When Ti2SiGe [Pmmm] (+2.25% shear strain between [001] and [010]) is calculated with PBEsol, the mean distance to the nearest neighbour is 2.615 Å, the shortest distance from Ti to its first shell of neighbours is 2.615 Å and the longest distance from Ti to its first shell of neighbours is 2.908 Å.

When β-Si3N4 (input structure in space group P63/m) is calculated with LDA, the theoretical smallest direct gap is 4.297 eV. In the lab, Si3N4 (cubic spinel, Fd-3m) shows a band gap of 4.8 eV (powder, soft X-ray absorption and emission spectroscopy).

When SrRu2GeO6 [P4/mmm, No. 123] (pressure: 2 GPa) is calculated with revPBE (remark: doubtful), the density of states within about 0.2 eV of the Fermi level is 0.472 states/eV per atom and the largest spin moment on one atom is 1.119 μB.

When Cr2MnP3 [P-3m1] (on the lattice of Cr2MnAs3) is calculated with PBEsol (remark: doubtful), the density of states within about 0.4 eV of the Fermi level is 0.710 states/eV per atom.